Calculated properties

We ran PBEsol on PdCu2Al (space group F-43m) and found that its atomic volume is 12.9 Å^3/atom.

When MgY2MnB (space group P4/mmm) is calculated with PBEsol, the atomic volume is 20.6 Å^3/atom.

When Zr3Pt2NiGe3 (space group Imm2) is calculated with r2SCAN, the atomic volume is 18.7 Å^3/atom.

We ran r2SCAN on HfZrMo2Si2 (space group Pmn21) and found that its atomic volume is 16.7 Å^3/atom.

We ran r2SCAN on Mg2La3B (space group P2/m) and found that its atomic volume is 29.2 Å^3/atom.

When wurtzite AlAs (space group P63mc) is calculated with r2SCAN, the atomic volume is 22.9 Å^3/atom. Experimentally, AlAs (F-43m) has a volume of 22.67 Å³/atom (diffraction).

We ran MACE-MPA-0 (machine-learned potential) on Ru3CoNiAl5 (space group P4mm) and found that its atomic volume is 12.9 Å^3/atom.

We ran PBEsol on Ti3AsSe3 (space group P63/m) and found that its atomic volume is 20.9 Å^3/atom.